DFT results

Within r2SCAN with HSE06 band edges, La on Sr's site in SrBiO2Br (Cmcm) (in the growth that favours it most) (remark: further charges may be stable) is found to have a formation energy with Fermi level in mid gap of 0.05 eV.
The V_Te defect in YLaTe3 (Cmcm) (8f lattice site located at 0, 0.35, 0.56) was studied in HSE06 (remark: further charges may be stable), where its transition level above valence band (+2/+1) equals 0.48 eV, its transition level below conduction band (+2/+1) equals 0.09 eV, its transition level above valence band (+1/0) equals 0.55 eV and its transition level below conduction band (+1/0) equals 0.02 eV.
Within r2SCAN with HSE06 band edges, the V_O defect in orthorhombic antiperovskite Ca3SiO (Pnma) (under the most favorable growth conditions for the defect) (remark: further charges may be stable) is found to have a formation energy with Fermi level at valence band top (charge +1) of 0.67 eV and a formation energy with Fermi level at valence band top (charge 0) of 0.79 eV.
Within r2SCAN with HSE06 band edges, Ti on Al's site in Al2SiO5 (Pnnm) (site 4e at 0 0 0.24, in the growth that favours it most) is found to have a formation energy with Fermi level in mid gap of 0.21 eV.
BiAgTe2 (R-3m) was studied in r2SCAN+rVV10, where its volume equals 29 Å³/atom. Measurements on BiAgTe2 (P-3m1) find a volume of 29.89 Å³/atom (diffraction).
Within r²SCAN, the (1 0 1) Pd2EuSb2 surface (P4/nmm) (terminated by a half layer of Eu over PdSb) is found to have a tensile surface stress averaged over directions of 1.0 N/m.
Within r²SCAN, the (1 0 0) AlLiCl4 surface (P21/c) (terminated by Cl over Cl and Al, from the bulk band edges) is found to have an electron affinity of 2.6 eV.
The V_Zn defect in ordered Mg0.5Zn0.5O (Pmc21) was studied in r2SCAN with HSE06 band edges (remark: further charges may be stable), where its emission width at 300 K (electron capture at charge -1) equals 0.58 eV.
Within r²SCAN, the (10-14) CaSnB2O6 surface (R-3) (terminated by O over O and B) is found to have an outer atoms move out from slab middle (O) of -0.23 Å.
Within r2SCAN+rVV10, a hole trapped by its own lattice distortion in ZnK4As2 (R-3m) (remark: no self-trapped carrier was found) is found to have a trapping energy of 0.00 eV.
Within r²SCAN, the neutral V_Ni defect in hcp Ni (P63/mmc) (Ni-rich conditions) is found to have a unrelaxed formation energy of 1.43 eV and a change of net moment of -0.3 μB.
Within r²SCAN, the neutral V_Se defect in InLaOSe2 (Aem2) (Se-rich chemical potential, lattice site 4c, frac. coords. [0.21, 0.25, 0.5]) is found to have a unrelaxed formation energy of 2.27 eV and a change of net moment of 0.0 μB.
The V_Al defect in SnAlCuSe4 (I-4) (under the most favorable growth conditions for the defect) was studied in r2SCAN+rVV10 with HSE06 band edges (remark: further charges may be stable), where its formation energy with Fermi level in mid gap equals 2.29 eV.
The Sr_Ag defect in AgLaBaSe2S (Cmcm) (under the most favorable growth conditions for the defect) was studied in r2SCAN+rVV10 with HSE06 band edges, where its formation energy with Fermi level in mid gap equals 2.71 eV.
the (0 1 0) CuZr6O surface (P-1) (terminated by a half layer of O over Zr) was studied in r²SCAN, where its tensile surface stress averaged over directions equals 2.0 N/m.
Within PBE0, Mg_Zr–Ta_Zr in monoclinic ZrO2 (P21/c) (remark: the host may rearrange around Mg_Zr–Ta_Zr(+2); the host may rearrange around Mg_Zr(+1)) is found to have a binding energy (positive if they attract) (Mg_Zr(+1) + Ta_Zr(+1) → Mg_Zr–Ta_Zr(+2)) of 0.04 eV.